Computed values

Within rev-vdW-DF2, trigonal Hf3Te7 in P-3, #147 is found to have a density of 7.80 g/cm^3, a formation energy with respect to competing phases of 89 meV atom⁻¹ and a density of states at the Fermi level of 0.64 per eV per atom.

Within r2SCAN, tetragonal TiIn in P4/mmm, #123 is found to have a cell volume per atom of 19.4 Å^3/atom.

Within r2SCAN+U, Ba2BiCoO5 in Pna21 is found to have a net magnetization of 0.00 μB per atom.

CrNbO5 in P21/m was studied in r2SCAN+U+rVV10, where its cell volume per atom equals 13.1 Å^3/atom.

Mg3TiSe5 in C2/m was studied in r2SCAN+rVV10, where its net magnetization equals 0.00 μB per atom.

Within HSE06, hexagonal Zn2PN3 in P63mc, #186 is found to have a calculated smallest direct gap of 3.63 eV.

Within HSE06, monoclinic Na4CaCd3Zr2O10 in C2/m, #12 is found to have an E_form of -2.17 eV per atom.

Mn3AgAsTe2 in P4/nmm was studied in r2SCAN+rVV10, where its shear modulus G equals 17 GPa and its elastic modulus (E) equals 42 GPa.

triclinic Li3Sc5W12Si16 in P1, #1 was studied in PBEsol, where its cell volume per atom equals 15.1 Å^3/atom.

Within r2SCAN, cubic Pd3AgH4 in Fm-3m, #225 is found to have a shear modulus G of 20 GPa and an elastic modulus (E) of 57 GPa.

Within r2SCAN, rhombohedral Fe2Co4AlGe in R-3m, #166 is found to have a density of 8.11 g/cm^3, a formation energy with respect to competing phases of -20 meV atom⁻¹, a cohesive energy (E_coh) of 4.78 eV per atom and a density of states at the Fermi level of 0.16 per eV per atom.

CoBe3O in P-4m2 (no spin) was studied in r2SCAN, where its bulk modulus B_0 equals 172 GPa.

Within diffusion Monte Carlo on cohesion (with LDA's fixed nodes), Sb2B3N3Te3 in P321 is found to have a DMC cohesive energy of 4.88 eV per atom.

Within HSE06+D3, monoclinic (C4H4N2)(As4O6)2 in C2/m, #12 is found to have a net magnetization of 0.00 μB per atom.

Within r2SCAN, γ-germanium nitride is found to have a bulk modulus B_0 of 247 GPa. In experiments on it, the bulk modulus is 295 GPa (powder, high-pressure equation of state).

tetragonal BaMgPb in P4/nmm, #129 was studied in r2SCAN, where its density equals 5.99 g/cm^3, its formation energy with respect to competing phases equals -88 meV atom⁻¹, its cohesive energy (E_coh) equals 2.83 eV per atom and its density of states at the Fermi level equals 0.08 per eV per atom.

Within r2SCAN+rVV10, rhombohedral Sc2TiSnO6 in R-3, #148 is found to have an E_form of -3.18 eV per atom.

hexagonal Fe4C in P6122, #178 was studied in r2SCAN, where its calculated electronic band gap equals 0.00 eV.

Within r2SCAN, NaNbVI6 in P42/m is found to have a density of 4.73 g/cm^3, a formation energy with respect to competing phases of 86 meV atom⁻¹ and a cohesive energy (E_coh) of 3.01 eV per atom.

Within r2SCAN+U, monoclinic Mn2SiO6 in C2/m, #12 is found to have an E_form of -2.19 eV per atom.

Within r2SCAN, the orthorhombic YPaIr(101) surface in Pnma, #62 is found to have a surface energy γ of 1.31 J/m^2.

Within r2SCAN+rVV10, triclinic Cu3VO6 in P-1, #2 is found to have a cell volume per atom of 11.6 Å^3/atom.

Within r2SCAN, HfRu5Cu2 in Pma2 is found to have a cell volume per atom of 13.9 Å^3/atom.

orthorhombic VTeF in Pmmn, #59 was studied in the learned potential PET-OMat, at its own relaxed structure and not DFT's, where its volume after relaxation with a machine learning potential equals 23.21 Å^3/atom.